According to GGA-PBEsol, Zr8V (I4/mmm) (biaxially strained by +1.5% in the (001) plane) has a density of states N(E) averaged over approximately E_F ± 0.2 eV of 1.488 states/eV per atom and an average in-plane stress (tensile positive) of 1.787 GPa. According to GGA-PBEsol, MnIrPt6 (I4/mmm) has a calculated density of 20.03 g/cm^3, a mean distance to the closest neighbouring atom of 2.748 Å, an a-axis length of 5.505 Å, a length of lattice vector c of 7.758 Å and a mean distance d_avg of the 12 nearest atoms from the Ir site of 2.749 Å. At the r2SCAN0 level, Ba3In2As2P2 (Cm) (+1.5% biaxial strain in the (001) plane) shows a theoretical minimum direct energy gap of 1.978 eV. According to rMS-RPBEl, InB2NSb2 (P3m1) has a density of states N(E) averaged over approximately E_F ± 0.2 eV of 0.082 states/eV per atom. According to PET-OMat-S (machine-learned potential), ordered Sc0.25In0.25Al0.5N (C2/m) has a ΔE_f of -0.9 eV per atom. At the PET-OMat-S (machine-learned potential) level, V6CrMn (Cmmm) shows a lowest optical-branch frequency at the BZ center (negative for an imaginary mode) of 159.9 cm-1. At the DFT-LDA level, K4HgP2 (R-3m) shows a mean atomic volume of 33 Å³ per atom. When it is measured, the volume is 35.78 Å³/atom (diffraction). According to r²SCAN, GaSiTe3 (C2/m) (remark: doubtful: it includes the strain energy of another functional's geometry) has a ΔE_f of -0.2 eV per atom. According to TPSS, BaPbSn2O6 (Pmm2) (biaxially strained by -4.5% in the (010) plane) has a theoretical minimum direct energy gap of 2.694 eV. According to r²SCAN, In4BNP4 (R3m) has a mean atomic volume of 21 Å³ per atom. At the mBEEF level, C2H8NO2P (P2_1/c) (remark: doubtful: it includes the strain energy of another functional's geometry) shows a ΔE_f of -0.7 eV per atom. According to r2SCAN+D3(BJ), SnSeHBr (R3m) has a ΔE_f of 0.0 eV per atom.